Calculated properties

ScZn3AlO6 [R3m] by PBEsol → volume 11.1 Å³ per atom
Ge1 O6 Se2 [P2_1/c], (100) biaxial strain, ε = +1% by PBEsol → volume 14.2 Å³ per atom
Zn6HgSe3Te4 [R3m] by r²SCAN → volume 26.9 Å³ per atom
Au5 Ta1 [P-62m] by r²SCAN → volume 17.3 Å³ per atom
Ga3NP2 [C222] by r²SCAN → volume 16.9 Å³ per atom
Ba1 Mg2 Sb2 [I4/mmm] by PET-OMat-S+D3(BJ) (machine-learned potential) → volume 29.8 Å³ per atom [experimental value: Ba1 Mg2 Sb2 (P-3m1): volume = 31.92 Å³/atom (diffraction)]
Pd1 S1 Ta1 Te3 [P3m1] by rev-vdW-DF2 → volume 25.1 Å³ per atom
Cd8 S6 Se1 Te1 [R3m], -2% uniaxial deformation along [0001] by PET-OMAD-S (machine-learned potential) → volume 26.0 Å³ per atom
B2 Co1 W2 [Immm] by PET-OMAD-S (machine-learned potential) → volume 10.1 Å³ per atom [experimental value: volume = 10.26 Å³/atom (diffraction)]
LaAuSeTe [R-3m] by HSE06 → volume 31.1 Å³ per atom
delafossite PdCoO2 [R-3m], -1.2% biaxial strain in the (0001) plane by HSE06 → volume 10.0 Å³ per atom
Ir4Pt2NiRhAl4 [I4mm] by PBEsol → volume 13.5 Å³ per atom
As4 Ga3 In2 Sb1 [Cm] by PBEsol → volume 25.9 Å³ per atom
Be1 Cd3 Te4 [I-42m] by r²SCAN → volume 31.6 Å³ per atom
Ba1 Si2 [P6/mmm] by vdW-DF-C09 → volume 24.9 Å³ per atom [experimental value: volume = 26.87 Å³/atom (diffraction)]
TiRhSn [P63/mmc] by PBEsol → volume 16.4 Å³ per atom
Cu2 Ir2 Pt1 [C2/m] by mBEEF → volume 13.1 Å³ per atom
Br6 In2 Na1 Y1 [R3] by PET-MAD-S 1.6 (machine-learned potential) → volume 34.7 Å³ per atom
Cd2 Hg3 S1 Te4 [Cm], -0.8% uniaxial deformation along [010] by PBEsol0+SOC → volume 31.5 Å³ per atom
Mg1 N2 Si1 [P3m1] by rMS-RPBEl → volume 11.1 Å³ per atom
C1 Sb1 Zr2 [P6_3/mmc] by AM05 → volume 17.4 Å³ per atom
O3 Pb1 Ti1 [Imma] by r²SCAN → volume 12.2 Å³ per atom [experimental value: O3 Pb1 Ti1 (P4mm): volume = 12.66 Å³/atom (90 K, diffraction)]
Ga3 La1 Ni1 [I4mm] by optB88-vdW → volume 19.3 Å³ per atom
ordered Sr1.5Ca0.5Cu [P4/mmm] by BEEF-vdW → volume 34.6 Å³ per atom
Pd4InGaAl4 [C2/m], -2% uniaxial strain along [001] by HISS → volume 16.5 Å³ per atom
Nb1 S6 Sn1 Ta1 [Cm] by r²SCAN → volume 24.3 Å³ per atom
H2 Rb1 Si1 [C2] by PBEsol → volume 23.1 Å³ per atom
Al7 As2 P4 Sb1 [R3m] by PBEsol → volume 22.2 Å³ per atom
Al2 As3 In4 Sb3 [P3m1] by PET-MAD-S 1.6 (machine-learned potential) → volume 29.6 Å³ per atom
Al3Ga5P3As4Sb [Pm] by PET-OMat-S+D3(BJ) (machine-learned potential) → volume 22.5 Å³ per atom
F6 K1 Rh1 Sr1 [P312], (11-20) biaxial strain, ε = +1% by PBEsol → volume 16.5 Å³ per atom
Mn3MoCo4 [I4/mmm] by MACE-MPA-0 (machine-learned potential) → volume 11.7 Å³ per atom